Computed values

When Ga₄In₃SbAs₆ in Cm (ε_biax = -2% in the (001) plane) is calculated with GGA-PBEsol, the strain energy per atom is 8.639 meV per atom and the average in-plane stress (tensile positive) is -2.610 GPa. We ran GFN1-xTB (tight binding) on B₄P₂AsSb in P3m1 and found that its bulk modulus K is 151 GPa. When WKCs₂BrCl₅ in I4mm is calculated with r²SCAN, the volumetric mass density is 3.896 g/cm3, the average distance from each atom to its closest neighbor is 2.761 Å, the cell parameter a is 7.594 Å, the unit-cell parameter c is 11.03 Å and the mean bond length between the W site and its 6 nearest neighbours is 2.441 Å. We ran r²SCAN on Sn3Ge2Si in P3m1 and found that its average volume per atom is 28 Å^3/atom. When Hf2Ni3CuAl2 in P3m1 (at 9 GPa) is calculated with GGA-PBEsol, the electronic density of states near the Fermi level (within about 0.2 eV) is 0.459 states/eV per atom. We ran optB88-vdW on VGe₂ in P6₂22 (ε_biax = +3.6% in the (11-20) plane) and found that its electronic density of states near the Fermi level (within about 0.2 eV) is 0.700 states/eV per atom. We ran GLLB-SC on Mg2Zn3S5 in Imm2 (-1% uniaxial strain along [010]) and found that its theoretical bandgap is 4.3 eV. We ran GGA-PBEsol on Cu3SF8 in C222 and found that its net spin moment is 0.1 μB per atom. When ordered Mg₀.₇₅Cd₀.₂₅O in R-3m is calculated with MACE-MPA-0 (machine-learned potential), the bulk modulus K is 144 GPa. When HfRh in P4/mmm is calculated with r²SCAN, the average volume per atom is 17 Å^3/atom. As measured, HfRh (Pm-3m) has a volume of 16.80 Å³/atom (diffraction). When Mg2Hg6S5Se3 in P3m1 (+2.4% biaxial strain in the (11-20) plane, other dimensions held) is calculated with GGA-PBEsol, the strain energy per atom is 10.46 meV per atom and the average in-plane stress (tensile positive) is 2.617 GPa. When HfCu₂P₂ in P-3m1 (ε_biax = -1% in the (0001) plane) is calculated with TM, the average volume per atom is 15 Å^3/atom. We ran HSE on FeSr₂AsO₆ in I4/m (ferromagnetic) and found that its photon energy at which the absorption coefficient reaches 10 μm⁻¹ is 3.761 eV, its reflectivity at 589 nm is 15.51 %, its real refractive index (589 nm) is 2.299, its absorption index k at 589 nm is 0.000, its real refractive index (193 nm) is 1.948 and its absorption index k at 193 nm is 0.614. We ran GGA-PBEsol on InCuAu₂ in P4/mmm and found that its electronic density of states near the Fermi level (within about 0.2 eV) is 0.296 states/eV per atom, its average Fermi velocity is 11.24 10⁵ m/s and its energy relative to the Pmmn phase is 30.74 meV per atom. We ran PET-OMat-S (machine-learned potential) on Pb₄CaSe₅ in I4/m and found that its softest optical mode frequency at q = 0 (negative if unstable) is 42.15 1/cm. We ran HSE on FeMn₃B₃C in Pm (ε_biax = +0.8% in the (001) plane) (remark: doubtful: it relaxed to a cell whose proportions differ from the given one's by over 8%) and found that its electronic density of states near the Fermi level (within about 0.2 eV) is 0.222 states/eV per atom, its spin polarization near the Fermi level is -11.55 %, its maximum spin magnetic moment on a single atom is 3.464 μB, its strain energy per atom is 1.345 meV per atom and its average in-plane stress (tensile positive) is 3.047 GPa. We ran GGA-PBEsol on Hg5Al2 in C2/c and found that its heat of formation is 0.0 eV/atom. We ran HSE on ordered Cs₂MgSn₀.₅Si₀.₅ in Amm2 and found that its average volume per atom is 45 Å^3/atom. We ran r²SCAN on Nb2O5 in Pmma (+2% biaxial strain in the (001) plane, other dimensions held) and found that its average distance from each atom to its closest neighbor is 1.950 Å, its minimum first-shell coordination distance d_min of O is 1.912 Å and its maximum first-shell bond length around oxygen is 2.149 Å. We ran MACE-MPA-0+D3(BJ) (machine-learned potential) on Y₂AsPO₆ in R3m and found that its G_H is 18.66 GPa, its Young's modulus (Voigt–Reuss–Hill average) is 51.83 GPa, its second-order elastic constant C11 is 132.9 GPa, its second-order elastic constant C12 is 94.93 GPa, its second-order elastic constant C13 is 56.58 GPa and its second-order elastic constant C33 is 75.31 GPa. We ran v2-sregTM on Ga₃PdCa₃Ge₂ in P-62m and found that its electronic density of states near the Fermi level (within about 0.2 eV) is 0.317 states/eV per atom. When Al₂BN₂Sb in P3m1 is calculated with optB88-vdW, the electronic density of states near the Fermi level (within about 0.4 eV) is 0.115 states/eV per atom. We ran r²SCAN on CrFrF₆ in R-3m (alternating spin-up and spin-down (10-11) planes) and found that its average volume per atom is 18 Å^3/atom. When VGdO₄ in P4/nbm is calculated with SCAN+rVV10 (remark: doubtful: it includes the strain energy of another functional's geometry), the heat of formation is -3.3 eV/atom.